Calculated properties

1. BaPt3As (Cmcm, No. 63): MACE-MPA-0 (machine-learned potential) volume 20.9 Å³ per atom
2. K2CdPbO4 (P2/m, No. 10): MACE-MPA-0 (machine-learned potential) volume 16.2 Å³ per atom
3. SrZn3 (C2/m, No. 12): r²SCAN volume 20.2 Å³ per atom
4. MnFeNiGa (F-43m, No. 216): DFT-LDA volume 11.0 Å³ per atom
5. La5Ta2O12 (C2/m, No. 12): GGA-PBEsol volume 15.3 Å³ per atom
6. Mo2AlC (R3m): r²SCAN+SOC volume 13.2 Å³ per atom
7. Pd5Ni7 (C2/m, No. 12): r²SCAN volume 12.6 Å³ per atom
8. L12 Fe3Al (Pm-3m): r²SCAN volume 12.1 Å³ per atom
9. BeMg2Te2Se (Cm): r²SCAN+D4 volume 27.3 Å³ per atom
10. LaTaN2O (Pbcm, No. 57): HSE volume 13.1 Å³ per atom
11. Zr3Pd4P2As2 (I-42m, No. 121): HSE volume 19.4 Å³ per atom
12. Ca2ScSbO6 (Fm-3m, No. 225): PET-MAD-S 1.6 (machine-learned potential) volume 12.7 Å³ per atom
13. BeZnTe2 (Pmc21, No. 26): PET-MAD-S 1.6+D3(BJ) (machine-learned potential) volume 25.1 Å³ per atom
14. Sc4Te3Se (Pm-3m): GGA-PBEsol volume 23.3 Å³ per atom
15. Y4SiPTe2 (P2/m, No. 10): r²SCAN volume 26.7 Å³ per atom
16. Sn2Ge2SeTe3 (P-1, No. 2): N12 volume 27.7 Å³ per atom
17. YPTe (P21/m): PET-MAD-S 1.6 (machine-learned potential) volume 24.5 Å³ per atom
18. TaMnPt6 (P4/mmm, No. 123): GGA-PBEsol volume 15.0 Å³ per atom
19. Ba3SrCa2Mg2 (Immm, No. 71): PET-MAD-S 1.6 (machine-learned potential) volume 46.7 Å³ per atom
20. K4NiPdTe4 (C2/m): PET-OMat-S (machine-learned potential) volume 32.7 Å³ per atom
21. LiSrBi (P4/nmm, No. 129): PET-MAD-S 1.6 (machine-learned potential) volume 29.4 Å³ per atom
22. Sc2FeSiGe (C2/m, No. 12): SevenNet-0 (machine-learned potential) volume 16.7 Å³ per atom
23. Ba3MoWO9 (R3c, No. 161): GGA-PBEsol volume 14.5 Å³ per atom
24. K3Ag3As2 (R-3m): PBEsol+D3 volume 25.6 Å³ per atom [expt.: volume 27.64 Å³/atom (diffraction)]